First-principles data

Experimentally, Cr (Im-3m) has a volume of 11.99 Å³/atom (diffraction). According to DFT-r2SCAN, Cr in Im-3m (remark: doubtful) has a volume of 11.2 Å³/atom.
As measured, TiO2 (I41/amd) at ambient pressure has a volume of 11.17 Å³/atom (diffraction). According to r2SCAN+rVV10, anatase TiO2 in I41/amd (pressure: 6 GPa) has a volume of 11.0 Å³/atom.